Computed values

Formula	Symmetry	Case	Functional	Volume [Å³ per atom]	lab value
CsCl-type CsAu	Pm-3m	-	PET-OMat-S (machine-learned potential)	41.8	volume = 38.71 Å³/atom (diffraction)
ordered LuSe0.75S0.25	Pm-3m	-	rev-vdW-DF2	21.3	-
GaAlP2	P3m1	+2.4% biaxial strain in the (11-20) plane	LDA	20.6	-
ScGe2SbTe5	P3m1	-	LDA	27.8	-
Zr5C2N3	R-3m	at a pressure of 8 GPa	PBEsol	11.8	-
HfW2Si6	C2/m	-	r2SCAN	14.3	-
TiO2	P42/nmc	at a pressure of 8 GPa	PBEsol	9.3	TiO2 (P42/mnm) at ambient pressure: volume = 10.40 Å³/atom (diffraction)
alpha-BiFeO3	-	-	r2SCAN	12.4	volume = 12.47 Å³/atom (295 K, diffraction)
W2MoO9	Cmmm	-	PBE	15.4	-
Cs2CdSe2O6	R-3m	-1.5% biaxial strain in the (10-10) plane	LDA	17.2	unstrained Cs2CdSe2O6 (R-3m): volume = 18.52 Å³/atom (298 K, diffraction)
Li2TaNbO6	C2	+1% [010] uniaxial strain	WC	12.0	-
half-Heusler LuPtBi	-	-	RPBE+U	25.3	-
TaSbO5	I4mm	-	r2SCAN	18.4	-
Mo6PtAl	Pm-3	+0.8% isotropic strain within the (110) plane	EAM (force field)	16.4	-
MgCdZn2O4	Cm	-1% isotropic strain within the (001) plane	MACE-MPA-0 (machine-learned potential)	13.3	-
In2GaAlO6	R3	at a pressure of 6 GPa	PBE+D3	10.8	-